DFT results

Compound & Symmetry & System & Method & Remark & Top optical phonon [cm⁻¹] & measured \\
\hline
SnSi6C7 & R3m & - & PET-OMAD-S (machine-learned potential) & without LO-TO splitting & 899 & - \\
ScFe$_{4}$Au & F$\bar{4}$3m & - & DFT-PBEsol & without LO-TO splitting & 348 & - \\
Ga$_{2}$SnGeSe$_{2}$ & R3m & - & rVV10 & without LO-TO splitting & 258 & - \\
Ag2CuTaTe4 & P-42m & - & rev-vdW-DF2 & without LO-TO splitting & 214 & - \\
InGa$_{6}$N$_{4}$Sb$_{3}$ & Cm & - & DFT-r2SCAN & without LO-TO splitting & 711 & - \\
Cd$_{3}$ZnS$_{2}$Te$_{2}$ & P3m1 & under an applied pressure of 6 GPa & DFT-HSE06 & without LO-TO splitting & 341 & - \\
Mg2STe & P3m1 & - & DFT-HSE06 & without LO-TO splitting & 346 & - \\
SnS$_{2}$ & Fd$\bar{3}$m & - & DFT-HSE06 & without LO-TO splitting & 328 & SnS2 (P-3m1): highest zone-centre phonon = 339 cm⁻¹ (single crystal, room-temperature far-infrared reflectivity) \\
Au3In & Pmmn & -0.75% biaxial strain in the (001) plane & DFT-PBEsol & without LO-TO splitting & 163 & - \\
CsLiCu$_{2}$Br$_{4}$ & I222 & +0.5% axial strain in the [100] direction & DFT-PBEsol & without LO-TO splitting & 312 & - \\
LuBrI$_{2}$ & P2$_{1}$/m & cell parameters taken from LaBrI$_{2}$ & r2SCAN+D3(BJ) & without LO-TO splitting & 138 & - \\
AlB2-type TiB$_{2}$ & - & +2.4% (10$\bar{1}$0) biaxial strain & DFT-HSE06 & without LO-TO splitting & 921 & - \\
Na$_{2}$BaSrSb$_{2}$ & P$\bar{4}$m2 & - & DFT-r2SCAN & without LO-TO splitting & 161 & - \\
Hf$_{2}$PtH$_{2}$ & I4/mmm & - & SevenNet-0 (machine-learned potential) & without LO-TO splitting & 779 & - \\
Ba2SrS3 & P-3m1 & - & PET-OMAD-S (machine-learned potential) & without LO-TO splitting & 243 & - \\
Mg$_{2}$Cd$_{3}$S$_{3}$Se$_{2}$ & R3m & +3% equibiaxial strain in (0001), other strain components zero & PET-MAD-S 1.6+D3(BJ) (machine-learned potential) & without LO-TO splitting & 356 & - \\
Sr$_{2}$NiCuAs$_{2}$ & P$\bar{6}$m2 & - & SevenNet-l3i5 (machine-learned potential) & without LO-TO splitting & 187 & - \\
NiCuP$_{2}$ & P$\bar{3}$m1 & - & DFT-r2SCAN & without LO-TO splitting & 318 & - \\
Ba$_{2}$SrSc & Pmmm & - & DFT-PBEsol & without LO-TO splitting & 121 & - \\
Lu2S3 & R-3 & - & DFT-PBEsol & without LO-TO splitting & 343 & Lu2S3 (R-3c): highest zone-centre phonon = 312 cm⁻¹ (doped, highest Raman peak) \\
Sc$_{6}$Sn$_{2}$SiTe$_{3}$ & C2/m & under an applied pressure of 1.5 GPa & DFT-r2SCAN & without LO-TO splitting & 303 & - \\
PtSnSe & Pca2$_{1}$ & - & PET-MAD-S 1.6 (machine-learned potential) & without LO-TO splitting & 209 & - \\
Sc$_{2}$S$_{2}$Se & Immm & - & PET-OMat-S+D3(BJ) (machine-learned potential) & without LO-TO splitting & 329 & - \\
CsK$_{2}$Br$_{3}$ & P$\bar{3}$m1 & - & rev-vdW-DF2 & without LO-TO splitting & 146 & - \\
NaMg$_{2}$AlS$_{4}$ & I$\bar{4}$2m & - & DFT-PBEsol & without LO-TO splitting & 439 & - \\
TiTaCo$_{2}$Si$_{2}$ & Amm2 & - & DFT-HSE06 & without LO-TO splitting & 456 & - \\
LaPt$_{2}$Al$_{2}$B & P4/mmm & - & DFT-PBEsol & without LO-TO splitting & 396 & - \\
3R-CuInO$_{2}$ & - & +3.6% [0001]/[1$\bar{1}$00] shear strain & DFT-r2SCAN & without LO-TO splitting & 670 & unstrained CuInO2 (3-layer polytype, R-3m): highest zone-centre phonon = 678 cm⁻¹ (powder, Raman) \\
SrGa$_{2}$Bi & P4/mmm & cell parameters taken from SrSn$_{2}$Bi & PET-MAD-S 1.6 (machine-learned potential) & without LO-TO splitting & 127 & - \\
Y$_{2}$ZnNi$_{3}$ & R$\bar{3}$m & - & DFT-HSE06 & without LO-TO splitting & 254 & - \\
Cd2Zn & C2/m & on the lattice of Au2Zn & DFT-PBEsol & without LO-TO splitting & 190 & - \\
CdZn$_{5}$S$_{4}$Se$_{2}$ & P3m1 & +3.38% [11$\bar{2}$0]/[1$\bar{1}$00] shear strain & DFT-HSE06 & without LO-TO splitting & 333 & - \\